How well do first-principles methods describe C4H7NO4 (P21)?

Formation energy
- lab: -970 kJ/mol, or -0.63 eV per atom (formation enthalpy)
- calculated, r²SCAN+rVV10: -0.694 eV/atom

Volume
- lab: 8.23 Å³/atom (100 K, diffraction)
- lab: 8.42 Å³/atom (diffraction)
- calculated, r²SCAN+rVV10: 7.91 Å³/atom